Task: estimate the DFT (LDA) result for ordered Ta₂Al₀.₅Ga₀.₅ (Cmmm).
Answer: density of states N(E) averaged over approximately EF ± 0.2 eV 0.891 states/eV per atom

Task: estimate the DFT (PBEsol) result for Ag₄SeF₂ (I4/mmm).
Answer: E_f -0.42 eV atom⁻¹

Q: What does DFT (r2SCAN) give for ordered ZnSi₀.₂₅Ge₀.₇₅O₃ (Cm) ((010) in-plane biaxial strain of +1%)?
A: The volume per atom is 13.2 A^3/atom.

Q: What does MACE-MPA-0 (machine-learned potential) give for Ni3Cu2Ga (Cmmm) (+2% uniaxial strain along [001])?
A: The strain energy Es is 1.197 meV per atom and the uniaxial stress (tension positive) is 1.687 GPa.

Task: estimate the DFT (r2SCAN) result for ordered Hf₀.₂Ti₀.₈C (R3̄m).
Answer: density of states N(E) averaged over approximately EF ± 0.2 eV 0.129 states/eV per atom

Task: estimate the vdW-DF3-opt2 result for potassium mercury chloride (KHgCl₃) (Pm3̄m).
Answer: ν_VRH 0.374, longitudinal wave velocity of the polycrystalline aggregate 3.411 km s⁻¹, polycrystalline transverse sound velocity 1.533 km s⁻¹ and elastic Debye temperature θD 167.3 K

Q: What does WC give for ordered NaIn₀.₅Al₀.₅Se₂ (I4̄)?
A: The volume per atom is 28.0 A^3/atom.

Q: What does rigid-ion Morse (force field) give for ordered Ge₀.₅Si₀.₅O₂ (P4̄2₁m) ((001) in-plane biaxial strain of -0.8%)?
A: The strain energy Es is 1.671 meV per atom and the average in-plane stress (tensile positive) is -3.858 GPa.

Q: What does DFT (PBEsol) give for the W-Fe-Ni compound WFe₂Ni (P4/mmm)?
A: The density of states N(E) averaged over approximately EF ± 0.2 eV is 0.901 states/eV per atom, the avg. Fermi velocity vF is 2.486 10⁵ m/s, the spin polarisation near the Fermi level is -27.12 %, the GH is 124.3 GPa, the Young's modulus (Voigt–Reuss–Hill average) is 317.8 GPa and the elastic modulus C11 is 392.4 GPa.

Task: estimate the PBEsol+DMFT result for Nd2CuO4 (I4/mmm).
Answer: largest long-lived d-shell local moment in the paramagnetic state 0.172 μ_B, largest unscreened (instantaneous) d-shell local moment 0.764 μ_B and quasiparticle mass renormalization 1.672

Task: estimate the DFT (PBEsol) result for yttrium zinc nitride (Y₃ZnN) (P4/mmm).
Answer: E_f -0.82 eV atom⁻¹

Task: estimate the DFT (r2SCAN) result for ordered Mg₀.₅Cd₀.₂₅Hg₀.₂₅Se (I4̄2m).
Answer: elastic Debye temperature θD 196.4 K

Q: What does MACE-MPA-0 (machine-learned potential) give for the Fe-Pt-Pd compound FePt₆Pd (I4/mmm)?
A: The GH is 76.57 GPa, the Young's modulus (Voigt–Reuss–Hill average) is 207.3 GPa, the maximum phonon frequency at Γ (simulation cell) is 208.5 cm^-1, the ν_VRH is 0.353, the longitudinal wave velocity of the polycrystalline aggregate is 4.321 km s⁻¹ and the polycrystalline transverse sound velocity is 2.057 km s⁻¹.

Q: What does HLE17 give for scandium yttrium gallium antimonide (Sc₂Y₂GaSb₅) (R3̄m)?
A: The density of states N(E) averaged over approximately EF ± 0.2 eV is 0.529 states/eV per atom.

Q: What does DFT (PBEsol) give for the La-Co-Ag compound La₂CoAg (P2₁/m)?
A: The E_f is -0.16 eV atom⁻¹.

Q: What does DFT (PBEsol) give for 2H delafossite CuGaO₂?
A: The volume per atom is 10.9 A^3/atom.
Experiment gives CuGaO2 (R-3m) a volume of 11.32 Å³/atom (diffraction).